Simulation summary

Q: What does r2SCAN give for the (11-20) surface of AgCu (P3m1) (4.1 Å film) (remark: doubtful: it includes the strain energy of another functional's geometry)?
A: The surface energy is 1.21 J/m2.

Q: What does LDA give for the (110) surface of CuTlSe2 (I-42d) (4.1 Å film)?
A: The ionization energy is 5.07 eV.

Task: estimate the r2SCAN+rVV10 result for a sheet of Hf2Te3S3 (Pm) (3 layers).
Answer: calculated band gap 0.00 eV

Task: estimate the SevenNet-0 (machine-learned potential) result for MnFe3Co2Ni10 (Pmm2) (far pair) (remark: doubtful: the cells may differ in a second way, such as a distortion that only some of them made, so their differences needn't come from the stated change).
Answer: interaction energy of the pair (negative for attraction) -0.204 eV

Q: What does r2SCAN+SOC give for ordered Zr0.5Ti0.5Se2 (P2/m, No. 10) (remark: doubtful: it includes the strain energy of another functional's geometry)?
A: The energy of formation is -1.40 eV/atom.

Q: What does PBE give for substitutional As on the P site in filled skutterudite Fe4LaP12 (1 in 24) (remark: doubtful)?
A: The density of states within about 0.4 eV of the Fermi level is 0.308 states/eV per atom.

Task: estimate the optB88-vdW result for the (1 0 0) Ag3In surface (I4/mmm, No. 139) (8.4 Å film).
Answer: surface energy 1.02 J/m2

Q: What does PBE give for In2AuCu (Cmmm, No. 65)?
A: The density is 9.432 g/cm³, the mean distance to the nearest neighbour is 2.802 Å, the lattice constant a is 5.706 Å, the lattice constant b is 9.613 Å, the lattice constant c is 9.439 Å and the mean distance from Cu to its 10 nearest neighbours is 2.829 Å.

Task: estimate the MS2 result for a neutral vacant Sb site in a sheet of Sb2Se2Te (35-atom cell).
Answer: calculated widest gap near the Fermi level 0.946 eV and calculated gap between filled and empty levels 0.000 eV

Task: estimate the PBEsol result for GeSn2N4 (Pm).
Answer: mean electron mass 0.14 m_e

Q: What does PBE give for TaVC2 (I41/amd, No. 141)?
A: The density of states within about 0.4 eV of the Fermi level is 0.510 states/eV per atom.

Task: estimate the r2SCAN result for the (1 0 0) Fe2BaS4 surface (I4/m, No. 87) (7.3 Å film) (remark: doubtful).
Answer: density of states within about 0.2 eV of the Fermi level 0.960 states/eV per atom

Task: estimate the PBEsol result for a free-standing 2D crystal of GaIn5Te5Se.
Answer: energy of mixing from In5GaSe6 and In5GaTe6 as such sheets 11.99 meV/atom

Task: estimate the PBE result for a neutral Cu vacancy (12-fold site) in Cu2Cd5 (P63/mmc) (28-atom cell).
Answer: density of states within about 0.4 eV of the Fermi level 0.278 states/eV per atom

Task: estimate the HSE06@PBE result for the (0 1 0) LiNa5C6 surface (Imm2, No. 44) (18.2 Å film).
Answer: calculated smallest direct gap 4.547 eV

Task: estimate the rev-vdW-DF2 result for substitutional B on the Ge site in Ge2As2Te5 (P-3m1, No. 164) (1 in 8) (remark: doubtful).
Answer: substitution energy 2.39 eV

Task: estimate the PET-OMat-S (machine-learned potential) result for a neutral vacant In site in ordered In0.5Ga0.5P0.5Sb0.5 (R3m, No. 160) (28-atom cell, from the pure elements).
Answer: defect formation energy 0.65 eV

Q: What does r2SCAN+rVV10 give for a free-standing 2D crystal of Mg3ICl5 (P31m, No. 157) (2 layers)?
A: The cleavage energy is 0.15 J/m2.

Task: estimate the PET-MAD-S 1.6 (machine-learned potential) result for a neutral Pb-on-Ge antisite (site 4 of 5) in PbGe7 (Pmm2, No. 25) (32-atom cell, Pb-rich).
Answer: defect formation energy 0.69 eV

Q: What does B3PW91 give for ordered AlSb0.75As0.25 (P-43m, No. 215)?
A: The calculated band gap is 1.87 eV.

Q: What does r2SCAN give for the (110) surface of AlSb (F-43m) (4.4 Å film)?
A: The mean distance to the nearest neighbour is 2.614 Å, the distance between the film's outermost nuclei is 2.721 Å and the shortest distance between two atoms is 2.614 Å.

Q: What does r2SCAN give for Mo2W2TaC5 (P3m1, No. 156)?
A: The density of states within about 0.4 eV of the Fermi level is 0.284 states/eV per atom.

Q: What does PBEsol give for MgO (Fm-3m, No. 225)?
A: The volume is 9.4 Å³/atom.
Experimentally, MgO (Fm-3m) has a volume of 9.34 Å³/atom (diffraction).

Task: estimate the PBE result for a free-standing 2D crystal of TaInP2Br2.
Answer: lattice constant a 3.736 Å, lattice constant b 6.886 Å, mean distance to the nearest neighbour 2.558 Å, height between the outermost atoms 3.182 Å and mean distance from Ta to its 3 nearest neighbours 2.408 Å

Task: estimate the LDA (VWN) result for the (1 1 0) PbCl2 surface (Fm-3m, No. 225) (4.9 Å film).
Answer: calculated band gap 3.49 eV
Experiment gives bulk PbCl2 (orthorhombic, Pnma) a band gap of 4.86 eV (5 K, from n=1 and n=2 excitons, assumed hydrogenic, exciton series).

Task: estimate the r2SCAN+D3(BJ) result for a sheet of InGaS2 (P-3m1) (1 layer).
Answer: mean distance to the nearest neighbour 2.429 Å, height between the outermost atoms 4.901 Å and lattice constant a 3.711 Å

Task: estimate the r2SCAN result for InYO3 (Pm, No. 6) (remark: doubtful: the cell and its end members may not have kept one structure).
Answer: energy of mixing from Y2O3 and In2O3 in the P21/m structure 19.09 meV/atom

Q: What does PBEsol give for the (0 0 1) CuSr2O3 surface (Immm, No. 71) (18.8 Å film) (remark: doubtful)?
A: The density of states within about 0.2 eV of the Fermi level is 0.113 states/eV per atom.

Q: What does rev-vdW-DF2 give for the neutral O interstitial in MoTaTe4 (P-6m2, No. 187) (24-atom cell, from the pure elements)?
A: The defect formation energy is -2.53 eV.

Q: What does PBEsol give for the (1 0 0) Ag5Li2 surface (C2/m, No. 12) (4.9 Å film)?
A: The surface energy is 1.14 J/m2.

Task: estimate the r2SCAN+D3(BJ) result for MgAg (Pm-3m).
Answer: calculated band gap 0.00 eV
Measurements on it find a band gap of 0 eV (metallic, no gap).

Task: estimate the HSE06 result for a free-standing 2D crystal of MoVO5 (P4/n, No. 85) (2 layers) (remark: doubtful: this k-mesh is coarse for a metal).
Answer: ionization energy 7.90 eV